Calculated properties

Calculations on AsTe in #225 (+1% isotropic strain within the (001) plane) with PBEsol yield a density of states within about 0.2 eV of the Fermi level of 0.534 states/eV per atom, a mean Fermi velocity of 14.86 10⁵ m/s, an energy relative to the unstrained cell of 2.506 meV/atom and a mean in-plane stress, positive in tension of 1.650 GPa.
Calculations on WSnS₃Se in #156 with r2SCAN yield a density of states within about 0.2 eV of the Fermi level of 0.198 states/eV per atom.
Calculations on tungsten iridium oxide (WIrO₆) in #123 (-2.4% strain applied along the [001] axis) with r2SCAN yield a density of states within about 0.2 eV of the Fermi level of 0.368 states/eV per atom, an energy relative to the unstrained cell of 15.85 meV/atom and a uniaxial stress, positive in tension of -16.04 GPa.
Calculations on ScCd3C in Pm-3m with LDA (VWN) yield a density of states within about 0.2 eV of the Fermi level of 0.440 states/eV per atom.
Calculations on AlP₃N₄ in #44 with r2SCAN yield a density of states within about 0.2 eV of the Fermi level of 0.218 states/eV per atom.
With PBEsol, we obtain for Zr2CS MAX phase in P63/mmc a density of states within about 0.2 eV of the Fermi level of 0.197 states/eV per atom.
With rSCAN, we obtain for damiaoite (In₂Pt) a density of states within about 0.2 eV of the Fermi level of 0.356 states/eV per atom and a mean Fermi velocity of 12.04 10⁵ m/s.
With WC, we obtain for strontium titanium niobium oxide (Sr₂TiNbO₆) in #123 (+2.4% equibiaxial strain in (110), other strain components zero) a density of states within about 0.2 eV of the Fermi level of 0.223 states/eV per atom, an energy relative to the unstrained cell of 18.87 meV/atom and a mean in-plane stress, positive in tension of 9.401 GPa.
Calculations on ordered In₀.₅Al₀.₅P₀.₅Sb₀.₅ in #25 (at 1 GPa) with PBE yield a density of states within about 0.2 eV of the Fermi level of 0.363 states/eV per atom and a mean Fermi velocity of 9.455 10⁵ m/s.
With MS2, we obtain for NbScSb₂Cl₂ in #187 (lattice parameters set to ScNbAs₂Cl₂ values) a density of states within about 0.2 eV of the Fermi level of 0.623 states/eV per atom.
Calculations on the Ir-Co-Cu-Al compound IrCoCu₂Al₄ in #35 (+0.75% strain applied along the [010] axis) with PBE yield a density of states within about 0.2 eV of the Fermi level of 0.092 states/eV per atom, an energy relative to the unstrained cell of 0.599 meV/atom and a uniaxial stress, positive in tension of 1.938 GPa.
Calculations on ordered NiGe₀.₂₅Si₀.₇₅ in #146 (-1% isotropic strain within the (11-20) plane) with PBE yield a density of states within about 0.2 eV of the Fermi level of 0.333 states/eV per atom.
With r2SCAN, we obtain for VSn₂SiGe₄ in #6 (lattice parameters set to Sn₂PbSiGe₄ values) a density of states within about 0.2 eV of the Fermi level of 0.413 states/eV per atom, a spin polarisation near the Fermi level of 38.55 % and a largest spin moment on one atom of 1.488 μB.
Calculations on the Li-Ni-In compound Li₂NiIn in #216 (-2.4% isotropic strain within the (111) plane) with LDA yield a density of states within about 0.2 eV of the Fermi level of 0.434 states/eV per atom, a mean Fermi velocity of 7.113 10⁵ m/s, an energy relative to the unstrained cell of 7.930 meV/atom and a mean in-plane stress, positive in tension of -4.032 GPa.
With PBE, we obtain for ordered PtGe₀.₅Si₀.₅ in #51 (+2% isotropic strain within the (001) plane) a density of states within about 0.2 eV of the Fermi level of 0.187 states/eV per atom.
With PBE, we obtain for HgMnSTe in P4/mmm (at 1.5 GPa) (remark: doubtful: the average over energy may be far from the value at the Fermi level itself, and can even change the other way) a density of states within about 0.2 eV of the Fermi level of 0.292 states/eV per atom.
Calculations on ordered Zr₀.₅Ti₀.₅SeTe in #10 with PBE+D3(BJ) yield a density of states within about 0.2 eV of the Fermi level of 0.300 states/eV per atom.
Calculations on tungsten vanadium oxide (WVO₄) in #65 with LDA+U yield a density of states within about 0.2 eV of the Fermi level of 0.230 states/eV per atom, a spin polarisation near the Fermi level of 47.28 % and a largest spin moment on one atom of 1.831 μB.
Calculations on InBAl₂Sb₄ in #25 with PBEsol yield a density of states within about 0.2 eV of the Fermi level of 0.037 states/eV per atom.
Calculations on In in Im-3m with rSCAN yield a density of states within about 0.2 eV of the Fermi level of 0.443 states/eV per atom and a mean Fermi velocity of 15.95 10⁵ m/s.
With PBE+D3(BJ), we obtain for CdPbSeTe in #38 a density of states within about 0.2 eV of the Fermi level of 0.125 states/eV per atom.
Calculations on L12 ScAl3 in Pm-3m with LDA yield a density of states within about 0.2 eV of the Fermi level of 0.303 states/eV per atom.
Calculations on NbVCN in #160 (-2.4% isotropic strain within the (0001) plane) with PBE+D2 yield a density of states within about 0.2 eV of the Fermi level of 0.422 states/eV per atom and a mean Fermi velocity of 4.748 10⁵ m/s.
Calculations on lanthanum cobalt boride (LaCo₂B₂) in #139 (+1.6% equibiaxial strain in (001), other strain components zero) with r2SCAN yield a density of states within about 0.2 eV of the Fermi level of 0.414 states/eV per atom, an energy relative to the unstrained cell of 8.193 meV/atom and a mean in-plane stress, positive in tension of 6.069 GPa.
Calculations on the Cu-Zn-Bi compound Cu₆ZnBi in #25 with r2SCAN yield a density of states within about 0.2 eV of the Fermi level of 0.280 states/eV per atom.
Calculations on Mn2PBr in R3m with r2SCAN (remark: doubtful) yield a density of states within about 0.2 eV of the Fermi level of 0.820 states/eV per atom and a spin polarisation near the Fermi level of 7.89 %.
With LDA, we obtain for Hg4As2S in P4/mmm a density of states within about 0.2 eV of the Fermi level of 0.472 states/eV per atom.
With WC, we obtain for the Nb-Rh compound NbRh in #123 a density of states within about 0.2 eV of the Fermi level of 0.816 states/eV per atom and a mean Fermi velocity of 6.124 10⁵ m/s.
With PBE+D3(BJ), we obtain for 1T-NbSe₂ in #164 (-1% isotropic strain within the (0001) plane) a density of states within about 0.2 eV of the Fermi level of 0.532 states/eV per atom, a mean Fermi velocity of 5.329 10⁵ m/s, an energy relative to the unstrained cell of 2.157 meV/atom and a mean in-plane stress, positive in tension of -1.801 GPa.
With PBEsol, we obtain for barium manganese phosphide (BaMn₂P₂) in #139 a density of states within about 0.2 eV of the Fermi level of 0.637 states/eV per atom, a spin polarisation near the Fermi level of -38.57 % and a largest spin moment on one atom of 1.463 μB. As measured, BaMn2P2 (ThCr2Si2-type tetragonal, I4/mmm) has an ordered moment of 4.2 μB (powder, for Mn, neutron diffraction).
Calculations on YCd3 in Fm-3m (at 2 GPa) with r²SCAN+rVV10 yield a density of states within about 0.2 eV of the Fermi level of 0.289 states/eV per atom and a mean Fermi velocity of 9.216 10⁵ m/s.
With LAK, we obtain for corundum-type Ti2O3 in R-3c (+3% biaxial strain in the (0001) plane) (remark: doubtful) a density of states within about 0.2 eV of the Fermi level of 0.187 states/eV per atom.